| crystal | space group | case | observed | method | remark | result |
|---|---|---|---|---|---|---|
| C5H6IN3O2 | P212121 | - | optical gap = 2.53 eV (UV-Vis transmission cutoff) | rVV10 | - | theoretical band gap 1.3 eV |
| ScMnNS | P4/mmm | - | - | HSE06 | doubtful: it includes the strain energy of another functional's geometry | formation energy -1.2 eV/atom |
| MnPd3 | P63/mmc | - | - | r2SCAN | - | elastic Debye temperature 286.1 K |
| TaV5Rh2 | P-4m2 | +1% isotropic strain within the (001) plane | - | PET-OMAD-S (machine-learned potential) | - | energy relative to the unstrained cell 3.560 meV/atom; mean in-plane stress, positive in tension 4.074 GPa |
| ZrGeO4 | I41/amd | - | ZrGeO4 (I41/a): volume = 10.41 Å³/atom (diffraction) | PBEsol | - | volume 12 Å³/atom |
| ZrNbNi2Ge2 | Pmn21 | - | - | r2SCAN | - | formation energy -0.7 eV/atom |
| AgZnPS2O2 | C2 | - | - | DD-RSH-CAM | - | theoretical band gap 4.2 eV |
| RbPbI3 | R-3c | - | - | r2SCAN | - | hole mass (harmonic mean over directions) 0.264 m_e |
| wurtzite GaP | P63mc | external pressure of 4 GPa | GaP (F-43m) at ambient pressure: volume = 20.24 Å³/atom (diffraction) | r2SCAN | - | volume 19 Å³/atom |
| hexagonal SrNiO3 | P63/mmc | external pressure of 9 GPa | SrNiO3 (P63/mmc) at ambient pressure: a = 5.354, c = 4.856 Å (powder X-ray diffraction) | HSE06 | - | lattice constant a 5.247 Å; lattice constant c 4.647 Å; density 5.825 g/cm³; mean distance to the nearest neighbour 1.993 Å; shortest distance from Ni to its first shell of neighbours 1.835 Å; longest distance from Ni to its first shell of neighbours 1.835 Å |
| InGaSeTe | R3m | - | - | HSE12 | - | theoretical band gap 0.5 eV |
| TaS2 | Pa-3 | - | - | LDA | - | density of states within about 0.4 eV of the Fermi level 0.888 states/eV per atom |
| Ag2HgSnSe4 | Pmn21 | +3% axial strain in the [010] direction | unstrained Ag2HgSnSe4 (Pmn21): volume = 27.13 Å³/atom (diffraction) | SOGGA | - | volume 27 Å³/atom |
| W3Co2Al3 | P-62m | constrained to the Ti3Co2Al3 lattice | - | optB88-vdW | - | theoretical band gap 0.0 eV |
| K3Na2AuO2Te | P-4m2 | -2% isotropic strain within the (001) plane | - | HSE06 | - | strain normal to the (001) plane 1.097 % |
| AlH2Br | C2/m | - | - | HSE06+D3 | - | theoretical band gap 5.7 eV |